DFT results

With DFT (LDA), we obtain for magnesium hafnate [I4/mcm, tetragonal] (remark: doubtful: it includes the strain energy of another functional's geometry) a heat of formation of -3.14 eV per atom.

With SCAN, we obtain for AlH$_{2}$F [P4/mmm, tetragonal] a heat of formation of -1.31 eV per atom.

With PET-OMat-S (machine-learned potential), we obtain for NbY [R-3m, rhombohedral] a heat of formation of 0.46 eV per atom.

With r²SCAN+rVV10, we obtain for boron monophosphide [P-6m2, hexagonal] (P-6m2 before relaxation) a heat of formation of -0.08 eV per atom. In the lab, BP (F-43m) shows a formation enthalpy of -115 kJ/mol (give or take 0.024, from β-rhombohedral boron and white phosphorus, at 298 K, by fluorine combustion calorimetry).